According to PBE+U, cubanite (Fe2CuS3) has a volume of 20.1 Å³/atom. Experimentally, it has a volume of 18.59 Å³/atom (diffraction).
At the B3LYP level, hexagonal Sc5Si3 (P63/mcm) shows a volume of 20.0 Å³/atom.
According to PBEsol, D03 GaFe3 (Fm-3m) has a volume of 11.4 Å³/atom. When GaFe3 (Pm-3m) is measured, the volume is 12.67 Å³/atom (diffraction).
At the HSEsol level, LaAu (Pnma) shows a volume of 26.9 Å³/atom.
At the PET-MAD (a learned potential that was trained on r2SCAN), at its own relaxed structure and not DFT's level, KB3O5 (P21/c) shows a volume of 12.0 Å³/atom.
At the HSE06+D3 level, rutile nickel difluoride (remark: D3 may have made this false) shows a volume of 11.1 Å³/atom. As measured, NiF2 (P42/mnm) has a volume of 11.11 Å³/atom (diffraction).
According to r2SCAN, Cu3Au-type Cu3Pd has a volume of 12.4 Å³/atom. As measured, it has a volume of 12.56 Å³/atom (diffraction).
According to vdW-DF-cx, hcp gadolinium metal (P63/mmc) has a volume of 30.9 Å³/atom. As measured, it has a volume of 33.10 Å³/atom (diffraction).